First-principles data

compound & symmetry & functional & formation enthalpy [eV per atom] & experiment \\
\hline
orthorhombic BaEr2Te4 & No. 62 & r²SCAN+rVV10 & -1.82 & - \\
tetragonal Sc2Ir5AlB2 & No. 127 & r2SCAN meta-GGA & -1.01 & - \\
cubic Fe13Ir3 & No. 221 & r2SCAN meta-GGA & -0.13 & - \\
hexagonal TbAgPb & No. 186 & r2SCAN meta-GGA & -0.53 & - \\
monoclinic Ta11In4 & No. 10 & r2SCAN meta-GGA & 0.04 & - \\
orthorhombic Y2CuO4 & No. 64 & r2SCAN meta-GGA & -2.97 & - \\
triclinic Ba4TiN4 & No. 2 & r2SCAN meta-GGA & -1.02 & - \\
orthorhombic Ag3AsSe4 & No. 31 & r²SCAN+rVV10 & -0.09 & - \\
cubic Cu7Au & No. 225 & r2SCAN meta-GGA & 0.00 & - \\
Ag2InAlSe4 & I-4 & r2SCAN meta-GGA & -0.64 & - \\
hexagonal Gd2NiRu3 & No. 194 & r2SCAN meta-GGA & -0.26 & - \\
LiNbO3-type LiTaO3 & - & r2SCAN meta-GGA & -2.95 & formation enthalpy -1416 kJ/mol, or -2.935 eV/atom (rhombohedral, powder, 298 K, oxide melt solution calorimetry with thermochemical cycle) \\
Bi & C2/m & r²SCAN+rVV10 & 0.07 & - \\
hexagonal Sr3Mg16 & No. 194 & r2SCAN meta-GGA & -0.07 & - \\
tetragonal Zn2SiSe4 & No. 82 & HSE06 hybrid DFT & -0.69 & - \\
trigonal Ti5Co6Cu & No. 164 & r2SCAN meta-GGA & -0.32 & - \\
Pr2Zr2O7 pyrochlore & - & r2SCAN meta-GGA & -3.73 & - \\
orthorhombic Ba2CdAs2 & No. 36 & optB86b-vdW & -1.01 & - \\
monoclinic BaMg3Pt2 & No. 12 & r2SCAN meta-GGA & -0.72 & - \\
orthorhombic Rb2Ag2HfS4 & No. 21 & r²SCAN+rVV10 & -1.19 & - \\
AgMgF3 & Pnma & r2SCAN meta-GGA & -2.78 & - \\
tetragonal AlTaO4 & No. 109 & r2SCAN meta-GGA & -3.17 & - \\
tetragonal La2O2Te & No. 139 & HSE06+D3 & -3.26 & - \\
trigonal Bi2In2Te5 & No. 164 & rev-vdW-DF2 & -0.25 & - \\